DFT results

| crystal | space group | case | method | remark | V/N [Å^3/atom] | lab value |
|---|---|---|---|---|---|---|
| monoclinic PtCu4 | C2/m, No. 12 | - | DFT-LDA | - | 11.7 | - |
| Ru4PtAl5 | P4/mmm | - | MACE-MPA-0 (machine-learned potential) | - | 13.7 | - |
| tetragonal AlTlBeSe4 | I-4, No. 82 | - | DFT-LDA | - | 23.5 | - |
| hexagonal GaInO3 | P63/mmc, No. 194 | +0.8% biaxial strain parallel to (11-20) | PET-OMat-S (machine-learned potential) | - | 12.1 | unstrained GaInO3 (P63/mmc): volume 11.42 Å³/atom (diffraction) |
| Au2CuPSe4 | I-4 | - | HSE06 hybrid DFT | - | 23.0 | - |
| cubic SnPtYLi | F-43m, No. 216 | - | PET-OMAD-S (machine-learned potential) | - | 18.5 | - |
| galena (PbS) | Fm-3m, No. 225 | - | rVV10 | - | 27.4 | volume 25.86 Å³/atom (120 K, diffraction) |
| beta-AlLi | Fd-3m, No. 227 | +1.5% biaxial strain parallel to (110) | r2SCAN meta-GGA | - | 16.4 | - |
| monoclinic Zn2Cd2STe3 | Pm, No. 6 | - | DFT (PBEsol) | doubtful: two programs disagree under PBEsol | 28.5 | - |
| orthorhombic Ga6CdMgBa2 | C222, No. 21 | - | DFT-LDA | - | 22.2 | - |
| monoclinic AuAgS2 | C2/m, No. 12 | +1% uniaxial deformation along [100] | HSE06+D3(BJ) | - | 19.8 | - |
| orthorhombic PbHfO4 | Pmmm, No. 47 | - | mBEEF | - | 13.2 | - |